DFT results

We ran PET-OMat-S (machine-learned potential) on Zr6AlGa2N3 (C2/m) and found that its formation energy from the elements is -1.13 eV atom⁻¹.

When ordered Cd0.6Zn0.4Te (Cm) is calculated with WC, the formation energy from the elements is -0.29 eV atom⁻¹.

We ran r²SCAN on Ti3Mo2Al (P4/mmm) and found that its formation energy from the elements is -0.25 eV atom⁻¹.

When TaRhCu4 (F-43m) is calculated with rMS-RPBEl, the formation energy from the elements is -0.14 eV atom⁻¹.

When SrPd2InSi (P4/nmm) is calculated with DFT-LDA (remark: doubtful: it includes the strain energy of another functional's geometry), the formation energy from the elements is -0.74 eV atom⁻¹.

We ran N12 on Sr2Cu (I4/mcm) (remark: doubtful: it includes the strain energy of another functional's geometry) and found that its formation energy from the elements is 0.11 eV atom⁻¹.

We ran PET-OMat-S (machine-learned potential) on SrIr (Pnma) and found that its formation energy from the elements is -0.26 eV atom⁻¹.

We ran r²SCAN+D4 on Ag2LiPO4 (I-4) and found that its formation energy from the elements is -1.75 eV atom⁻¹.

We ran r²SCAN on Au3Cu2In (Cmmm) and found that its formation energy from the elements is -0.08 eV atom⁻¹.

We ran GGA-PBEsol on CrPd4 (I4/m) (remark: not the ground state) and found that its formation energy from the elements is -0.02 eV atom⁻¹.

When Sr4LiAg3Te4F4 (I-42m) is calculated with HSE, the formation energy from the elements is -2.20 eV atom⁻¹.

When K2CaSn2S4 (C2/m) is calculated with HSE, the formation energy from the elements is -1.17 eV atom⁻¹.

We ran r²SCAN-L on TlCu3S2 (C2/m) (remark: doubtful: it includes the strain energy of another functional's geometry) and found that its formation energy from the elements is -0.30 eV atom⁻¹. In the lab, it shows a formation enthalpy of -159 kJ/mol, or -0.275 eV/atom (298 K, EMF).

We ran PET-OMAD-S (machine-learned potential) on Hf2Ir (I4/mmm) and found that its formation energy from the elements is -0.65 eV atom⁻¹.

We ran r²SCAN on ZrTa2SiC4 (P3m1) (remark: doubtful: it includes the strain energy of another functional's geometry) and found that its formation energy from the elements is -0.14 eV atom⁻¹.

When Cs6BiSbTe6 (R3m) is calculated with GGA-PBEsol, the formation energy from the elements is -0.76 eV atom⁻¹.